First-principles data

At the PBE level, BiRuAl2O6 [R3] shows a formation energy of -1.84 eV/atom.
At the SevenNet-l3i5 (machine-learned potential) level, ordered GeZr0.5Ti0.5O3 [P4mm] shows a formation energy of -2.19 eV/atom.
At the r2SCAN+rVV10 level, M'-TaYO4 (P2/c symmetry prior to optimization) (remark: doubtful: it includes the strain energy of another functional's geometry) shows a formation energy of -3.66 eV/atom. In the lab, it shows a formation enthalpy of -2067 kJ/mol, or -3.571 eV/atom (M' monoclinic, powder, 298 K, oxide melt solution calorimetry with literature oxide enthalpies).
At the SevenNet-0 (machine-learned potential) level, NiIrGeSi [Pm] (remark: doubtful: it relaxed to a cell whose proportions differ from the given one's by over 8%) shows a formation energy of -0.49 eV/atom.
According to PBE, Sr2MgWO6 [I4/m] has a formation energy of -2.77 eV/atom.
According to PBE+U, Co2K2Si2O7 [P-31m] has a formation energy of -2.25 eV/atom.
At the PET-OMat-S (machine-learned potential) level, AlGa2AsSb2 [Imm2] shows a formation energy of -0.21 eV/atom.
According to PBEsol, Cd2MgSe3 [P3m1] (ordering with P3m1 symmetry, 17% of pairs unlike) (remark: doubtful: it includes the strain energy of another functional's geometry) has a formation energy of -0.75 eV/atom.
According to PBE+U, SnNi3Cs2F12 [R-3m] has a formation energy of -2.67 eV/atom.
At the r²SCAN level, InAgRbCsBr6 [F-43m] (remark: doubtful: it includes the strain energy of another functional's geometry) shows a formation energy of -1.45 eV/atom.
At the r2SCAN+D4 level, AlGa2P2As [P3m1] shows a formation energy of -0.56 eV/atom.
At the PBEsol level, Pd2GeSi [P21/m] shows a formation energy of -0.56 eV/atom.
According to PBEsol, ordered Ba0.5Ca0.5ZrO3 [Fm-3m] has a formation energy of -3.28 eV/atom.
According to WC, ordered PbZr0.5Ti0.5O3 [P4/mmm] (remark: doubtful: it includes the strain energy of another functional's geometry) has a formation energy of -2.42 eV/atom.
According to PET-OMat-S (machine-learned potential), Nb3CN2 [Immm] has a formation energy of -0.83 eV/atom.
According to MACE-MPA-0 (machine-learned potential), AlGa2As2Sb [P3m1] has a formation energy of -0.30 eV/atom.
At the LAK level, WHf2SiO8 [P3m1] (remark: doubtful: it includes the strain energy of another functional's geometry) shows a formation energy of -2.84 eV/atom.
According to SevenNet-l3i5+D3(BJ) (machine-learned potential), GaYO3 [R32] has a formation energy of -2.64 eV/atom.
According to PBEsol, ordered Ge0.5Sn0.5Ta2C2 [Imm2] has a formation energy of 0.39 eV/atom.
According to revTPSS, BaSr7Zn4S12 [Pm] (remark: doubtful: it includes the strain energy of another functional's geometry) has a formation energy of -1.74 eV/atom.
At the PBEsol level, LiAgSb2F12 [R-3m] shows a formation energy of -2.28 eV/atom.
According to MACE-MPA-0 (machine-learned potential), GaNi3 [Pm-3m] has a formation energy of -0.29 eV/atom.
At the PBE+D3(BJ) level, AgCa [Cmcm] shows a formation energy of -0.28 eV/atom. As measured, AgCa (Cmcm) has a formation enthalpy of -56 kJ/mol (by solution calorimetry).
According to PBEsol, NbHf3O8 [P-4m2] has a formation energy of -3.34 eV/atom.